## CsRb2KF4 in Imm2, on the lattice of CsRb2AgF4
r²SCAN results
theoretical minimum direct energy gap: 5.614 eV

## SiGeO₄ in P1
r2SCANh results
theoretical minimum direct energy gap: 6.177 eV

## InGa₃Al₄As₈ in R3m
r²SCAN results
theoretical minimum direct energy gap: 0.985 eV

## LiPbIrH6 in F-43m
DFT-LDA results
theoretical minimum direct energy gap: 1.406 eV

## K₂YO₆Cl in Fm-3m
HSE results
theoretical minimum direct energy gap: 2.598 eV

## NaTl₃Br₄ in Cmmm
r2SCAN0+SOC results
theoretical minimum direct energy gap: 3.296 eV

## CdZn₄Se₅ in R3m, -0.75% (0001) biaxial strain
rev-vdW-DF2 results
theoretical minimum direct energy gap: 0.695 eV
lab value: Cd0.2Zn0.8Se (alloy, zincblende, F-43m): band gap = 2.37 eV (film, 300 K, spectroscopic ellipsometry)

## CuCdAlS₃ in Cm, +1% (001) biaxial strain
HSE results
theoretical minimum direct energy gap: 1.928 eV
strain energy: 1.228 meV per atom
mean biaxial stress (tension positive): 0.939 GPa

## Pb₃Zn₂Se₅ in R3m, -1% (0001) biaxial strain
HSE results
theoretical minimum direct energy gap: 1.343 eV

## Li₂BaCaAs₂ in P-3m1, same cell size and shape as Li₂BaCaP₂
PBE0 results
theoretical minimum direct energy gap: 2.203 eV

## wolframite-type InVO₄ in P2/c, +0.75% (100) biaxial strain
HSE results
theoretical minimum direct energy gap: 2.987 eV

## LiKSO₄ in I-4
HSE results
theoretical minimum direct energy gap: 7.148 eV

## YGaO₃ in Pcca
HSE results
theoretical minimum direct energy gap: 5.284 eV

## hexagonal CdSe, uniaxially strained by -1% along [1-100]
GW (G0W0@PBEsol) results
theoretical minimum direct energy gap: 1.191 eV
lab value: unstrained CdSe (hexagonal, P63mc): band gap = 1.74 eV

## ScInS₃ in P2₁/m, uniaxially strained by -0.75% along [010]
DD-RSH-CAM results
theoretical minimum direct energy gap: 3.487 eV

## GaSbO4 in F-43m
MS-B86bl results
theoretical minimum direct energy gap: 2.080 eV

## YAlN₂ in P3m1, uniaxially strained by -3% along [1-100]
MVS results
theoretical minimum direct energy gap: 3.226 eV

## GaGe₂Sb in I-42d
HISS results
remark: doubtful
theoretical minimum direct energy gap: 0.747 eV

## half-Heusler NbFeBi in F-43m
DD-RSH-CAM results
theoretical minimum direct energy gap: 1.592 eV

## Sr₂SeTe in R-3m
r²SCAN results
theoretical minimum direct energy gap: 2.842 eV

## Cd₄Be₂STe₅ in P3m1
GGA-PBEsol results
theoretical minimum direct energy gap: 0.591 eV

## Cs₂BeO₂ in I4/mmm
HSEsol results
theoretical minimum direct energy gap: 4.282 eV

## Cd₃BeS₃Te in R3m
TASK results
theoretical minimum direct energy gap: 2.490 eV

## ZnGa₂HfN₄ in I-42m
HSE results
theoretical minimum direct energy gap: 3.908 eV

## CsMgCl3 in Pm-3m, on the lattice of CsCdCl3
GW (G0W0@HSE06) results
theoretical minimum direct energy gap: 7.100 eV
lab value: unstrained CsMgCl3 (P63/mmc): band gap = 8.5 eV

## Zn₃MoO₆ in R3, -1% (0001) biaxial strain
HSE results
theoretical minimum direct energy gap: 3.210 eV

## InAl3P3Sb in P3m1, on the lattice of InGa3P3Sb
evGW@r2SCAN results
theoretical minimum direct energy gap: 1.520 eV

## GaAl₃AsSb₃ in R3m, uniaxial ε_[1-100] = +3%, ε⊥ = 0
HSE results
theoretical minimum direct energy gap: 0.634 eV

## Al4AsSb3 in P3m1, +3% uniaxial strain along [0001], other dimensions held
mBJ results
theoretical minimum direct energy gap: 0.861 eV

## MgZn₂SeTe₂ in P3m1
HSE03 results
theoretical minimum direct energy gap: 1.511 eV

## GaSeI in P2₁/m
SCAN results
theoretical minimum direct energy gap: 1.205 eV

## Si₇C in P-4m2
HSE results
remark: doubtful
theoretical minimum direct energy gap: 0.307 eV